Computed values

Task: estimate the r2SCAN result for cubic Ti$_{5}$Ta$_{3}$N$_{8}$ (Im-3m).
Answer: average volume per atom 9.9 Å³/atom

Task: estimate the PBEsol result for triclinic PtInSi$_{4}$P$_{3}$ (P1).
Answer: average volume per atom 18.3 Å³/atom

Task: estimate the r2SCAN result for cubic BaMgSiO$_{4}$ (P2$_{1}$3).
Answer: average volume per atom 16.0 Å³/atom

Task: estimate the r2SCAN result for monoclinic MgTi$_{2}$B$_{6}$ (C2/m).
Answer: average volume per atom 8.8 Å³/atom

Task: estimate the r²SCAN+U result for triclinic Mn$_{4}$Sb$_{2}$O$_{9}$ (P-1).
Answer: average volume per atom 11.9 Å³/atom

Q: What does r²SCAN+rVV10 give for monoclinic LiAgIn$_{2}$Se$_{4}$ (P2/m)?
A: The average volume per atom is 21.9 Å³/atom.

Task: estimate the r2SCAN result for SrZrSb (P4/nmm).
Answer: average volume per atom 29.5 Å³/atom

Task: estimate the r²SCAN+rVV10 result for CaSc7In8Te16 (C2/m).
Answer: average volume per atom 30.1 Å³/atom

Task: estimate the r2SCAN result for rhombohedral Ba$_{3}$Sb$_{2}$Te$_{6}$ (R-3c).
Answer: average volume per atom 42.5 Å³/atom

Q: What does r²SCAN+rVV10 give for Sb8Te (C2/m)?
A: The average volume per atom is 31.3 Å³/atom.

Experimentally, BiScO3 (C2) has a volume of 13.73 Å³/atom (diffraction).
Task: estimate the r2SCAN result for tetragonal BiScO$_{3}$ (I4/m).
Answer: average volume per atom 15.5 Å³/atom

Q: What does r²SCAN+rVV10 give for rhombohedral Hf$_{8}$Tl$_{2}$C$_{7}$ (R-3m)?
A: The average volume per atom is 14.4 Å³/atom.